* Ge2STe (space group Pm): PBE (remark: without LO-TO splitting) highest phonon wavenumber at q = 0 (without LO–TO splitting) 256 cm-1
* Ni3Si (space group Pm-3m), +2.4% isotropic strain within the (111) plane: PBE (remark: without LO-TO splitting) highest phonon wavenumber at q = 0 (without LO–TO splitting) 334 cm-1
* Ge7Si (space group Pmm2): PET-MAD-S 1.6 (machine-learned potential) (remark: without LO-TO splitting) highest phonon wavenumber at q = 0 (without LO–TO splitting) 380 cm-1
* Mg4Cl5F3 (space group P-43m): PET-MAD-S 1.6 (machine-learned potential) (remark: without LO-TO splitting) highest phonon wavenumber at q = 0 (without LO–TO splitting) 362 cm-1
* SnGaAg2 (space group P-6m2): PET-MAD-S 1.6 (machine-learned potential) (remark: without LO-TO splitting) highest phonon wavenumber at q = 0 (without LO–TO splitting) 167 cm-1
* Sb3Ga3P2As4 (space group Cm): PET-OMat-S (machine-learned potential) (remark: without LO-TO splitting) highest phonon wavenumber at q = 0 (without LO–TO splitting) 325 cm-1
* AlGa3P3Sb (space group Pmm2): LDA (remark: without LO-TO splitting) highest phonon wavenumber at q = 0 (without LO–TO splitting) 420 cm-1
* Ge3Si2C (space group I-4m2): SevenNet-l3i5 (machine-learned potential) (remark: without LO-TO splitting) highest phonon wavenumber at q = 0 (without LO–TO splitting) 525 cm-1
* AlFeLa2O6 (space group P4/mmm): PET-OMat-S (machine-learned potential) (remark: without LO-TO splitting) highest phonon wavenumber at q = 0 (without LO–TO splitting) 680 cm-1
* LiMgH2 (space group P4/mmm): vdW-DF (remark: without LO-TO splitting) highest phonon wavenumber at q = 0 (without LO–TO splitting) 1385 cm-1
* WS2, ultrathin sheet, biaxially strained in plane by +2%: PBEsol (remark: without LO-TO splitting) highest phonon wavenumber at q = 0 (without LO–TO splitting) 428 cm-1
* Ta3WSi8 (space group C2): PET-OMat-S (machine-learned potential) (remark: doubtful; without LO-TO splitting) highest phonon wavenumber at q = 0 (without LO–TO splitting) 422 cm-1
* GaAlP2 (space group P-4m2), +2% biaxial strain in the (001) plane, other dimensions held: PBE (remark: without LO-TO splitting) highest phonon wavenumber at q = 0 (without LO–TO splitting) 403 cm-1
* CuGaSSe (space group Cc): PBE (remark: without LO-TO splitting) highest phonon wavenumber at q = 0 (without LO–TO splitting) 316 cm-1
* β-ZnNi (space group Pm-3m): MACE-MPA-0 (machine-learned potential) (remark: without LO-TO splitting) highest phonon wavenumber at q = 0 (without LO–TO splitting) 214 cm-1
* NaTl-type CdLi: PBEsol (remark: without LO-TO splitting) highest phonon wavenumber at q = 0 (without LO–TO splitting) 335 cm-1
* Hg2SSe (space group P3m1): LDA (remark: without LO-TO splitting) highest phonon wavenumber at q = 0 (without LO–TO splitting) 255 cm-1
* L10 NiFe (space group P4/mmm): EAM (force field) (remark: without LO-TO splitting) highest phonon wavenumber at q = 0 (without LO–TO splitting) 297 cm-1
* AsSbSeTe2 (space group R3m): PET-OMAD-S+D3(BJ) (machine-learned potential) (remark: without LO-TO splitting) highest phonon wavenumber at q = 0 (without LO–TO splitting) 194 cm-1
* Hg3STe2 (space group I-4m2): PBE (remark: without LO-TO splitting) highest phonon wavenumber at q = 0 (without LO–TO splitting) 195 cm-1
* Ni9PtFe2 (space group P4/mmm): EAM (force field) (remark: without LO-TO splitting) highest phonon wavenumber at q = 0 (without LO–TO splitting) 309 cm-1
* ZrSiCSn (space group P3m1): PET-MAD-S 1.6 (machine-learned potential) (remark: without LO-TO splitting) highest phonon wavenumber at q = 0 (without LO–TO splitting) 852 cm-1
* GaInSe2, ultrathin sheet: LDA (remark: without LO-TO splitting) highest phonon wavenumber at q = 0 (without LO–TO splitting) 277 cm-1
* B2 NiAl (space group Pm-3m), +1.6% biaxial strain in the (111) plane, other dimensions held: EAM (force field) (remark: without LO-TO splitting) highest phonon wavenumber at q = 0 (without LO–TO splitting) 319 cm-1
* Pt2SiGe (space group Pmc21): SevenNet-0 (machine-learned potential) (remark: without LO-TO splitting) highest phonon wavenumber at q = 0 (without LO–TO splitting) 366 cm-1
* InKSe2 (space group P-4m2): optB88-vdW (remark: without LO-TO splitting) highest phonon wavenumber at q = 0 (without LO–TO splitting) 214 cm-1
* SbB2N3 (space group Cm): MACE-MPA-0 (machine-learned potential) (remark: without LO-TO splitting) highest phonon wavenumber at q = 0 (without LO–TO splitting) 1019 cm-1
* rock salt SrO (space group Fm-3m), at a pressure of 5 GPa: SevenNet-0+D3(BJ) (machine-learned potential) (remark: without LO-TO splitting) highest phonon wavenumber at q = 0 (without LO–TO splitting) 239 cm-1 [experimental value: SrO (Fm-3m) at ambient pressure: highest zone-centre phonon 227 cm⁻¹ (infrared dielectric response)]
* Fe2PtNi (space group Pmmm): PET-OMat-S (machine-learned potential) (remark: without LO-TO splitting) highest phonon wavenumber at q = 0 (without LO–TO splitting) 273 cm-1
* ZrPI (space group P3m1): PET-MAD-S 1.6+D3(BJ) (machine-learned potential) (remark: without LO-TO splitting) highest phonon wavenumber at q = 0 (without LO–TO splitting) 306 cm-1
* Zn4HgS3Se2 (space group R3m): PET-MAD-S 1.6+D3(BJ) (machine-learned potential) (remark: without LO-TO splitting) highest phonon wavenumber at q = 0 (without LO–TO splitting) 336 cm-1
* graphite (C) (space group P63/mmc), +3% isotropic strain within the (0001) plane: rVV10 (remark: without LO-TO splitting) highest phonon wavenumber at q = 0 (without LO–TO splitting) 1330 cm-1 [experimental value: unstrained C (graphite, P63/mmc): highest zone-centre phonon 1588 cm⁻¹ (E1u infrared-active mode, infrared spectroscopy)]